compound, space group, case, theory, remark, highest-frequency Γ mode without LO–TO splitting [cm⁻¹], experiment
ordered Sn₀.₂Si₀.₈C, No. 160, under 12 GPa pressure, PET-MAD-S 1.6 (machine-learned potential), without LO-TO splitting, 980, -
cuprite Cu₂O, -, "ε_[111] = +1.5%, uniaxial", PET-MAD-S 1.6 (machine-learned potential), without LO-TO splitting, 663, "unstrained Cu2O (cuprite, Pn-3m): highest zone-centre phonon = 605 cm⁻¹ (single crystal, infrared reflectance with Kramers-Kronig transformation)"
HgZnSeTe, R3m, -2% uniaxial strain along [0001], MACE-MPA-0 (machine-learned potential), without LO-TO splitting, 190, -
zinc-blende AlN, -, -, DFT (PBE), without LO-TO splitting, 636, "AlN (F-43m): highest zone-centre phonon = 646 cm⁻¹ (film, infrared spectroscopic ellipsometry)"
ordered Ta₀.₅Nb₀.₅C, No. 166, "ε_[0001] = +0.75%, uniaxial", MACE-MPA-0 (machine-learned potential), without LO-TO splitting, 669, -
SSb₂Te₂, -, "2D sheet, biaxially strained in plane by +2.25%", SevenNet-l3i5 (machine-learned potential), without LO-TO splitting, 228, -
AgLaO₂, No. 166, -, DFT-LDA, without LO-TO splitting, 606, -
CdPbSSe, No. 25, -, PET-OMat-S (machine-learned potential), without LO-TO splitting, 234, -
BrLi, No. 194, -1% equibiaxial strain in (101̄0), DFT (PBE), without LO-TO splitting, 388, "BrLi (Fm-3m): highest zone-centre phonon = 171 cm⁻¹ (film, 295 K, far-infrared transmission minimum)"
S₃W, No. 129, -, PET-OMAD-S (machine-learned potential), doubtful: it relaxed to a cell whose proportions differ from the given one's by over 8%; without LO-TO splitting, 539, -
ordered Mg₀.₅Cd₀.₅Te, No. 115, "ε_[001] = -2.4%, uniaxial", DFT (PBEsol), without LO-TO splitting, 252, -
InAlSb2, P3m1, +1.2% biaxial strain in the (0001) plane, DFT (PBE), without LO-TO splitting, 293, -
LaLuCO, R3m, -1.5% uniaxial strain along [0001], DFT (PBEsol), without LO-TO splitting, 527, -
GeLi₂PbTe₄, No. 82, -, SevenNet-0+D3(BJ) (machine-learned potential), without LO-TO splitting, 339, -
CuHgMg, No. 74, -, PET-MAD-S 1.6 (machine-learned potential), without LO-TO splitting, 253, -
AlIn₂Sb₃, No. 44, -, DFT (PBEsol), without LO-TO splitting, 300, -
O₃W, No. 221, -0.8% equibiaxial strain in (110), DFT-LDA, without LO-TO splitting, 602, -
HfN₂Pb, No. 156, -, PET-MAD-S 1.6+D3(BJ) (machine-learned potential), without LO-TO splitting, 721, -
O₆Si₂Ti, No. 5, +1.5% equibiaxial strain in (001), PET-MAD-S 1.6 (machine-learned potential), without LO-TO splitting, 1063, -
BiS₄SbSn, No. 160, -, DFT-LDA, without LO-TO splitting, 266, -
linzhiite (FeSi₂), -, -, DFT (PBE), without LO-TO splitting, 541, -
C₂SiZr, No. 156, -, PET-OMat-S+D3(BJ) (machine-learned potential), without LO-TO splitting, 854, -
AlRu₂W, No. 225, -, DFT (PBE), without LO-TO splitting, 302, -
Nb₂Ru₃Ta, No. 123, -, PET-OMAD-S (machine-learned potential), without LO-TO splitting, 220, -
Al2PAs, Cm, -, PET-OMat-S (machine-learned potential), without LO-TO splitting, 415, -
ordered Ge₂.₅Sn₀.₅N₄, No. 82, -, DFT (PBEsol), without LO-TO splitting, 838, -
Be3CdO4, Pm, on the lattice of Be3ZnO4, DFT (PBEsol), without LO-TO splitting, 1051, -
AlB2-type B₂Ta, -, -, DFT (r2SCAN), without LO-TO splitting, 818, -
rock-salt OV, -, -, DFT (r2SCAN), without LO-TO splitting, 316, -
LuN, No. 225, -, PET-OMat-S (machine-learned potential), without LO-TO splitting, 172, "LuN (Fm-3m): highest zone-centre phonon = 273 cm⁻¹ (film, far-infrared FTIR)"
ordered In₀.₅Al₀.₅As₀.₂₅Sb₀.₇₅, No. 25, +1.6% equibiaxial strain in (100), PET-OMAD-S (machine-learned potential), without LO-TO splitting, 317, -
ordered Ga₀.₅In₀.₅As₀.₅Sb₀.₅, No. 160, -, DFT (PBE), without LO-TO splitting, 228, -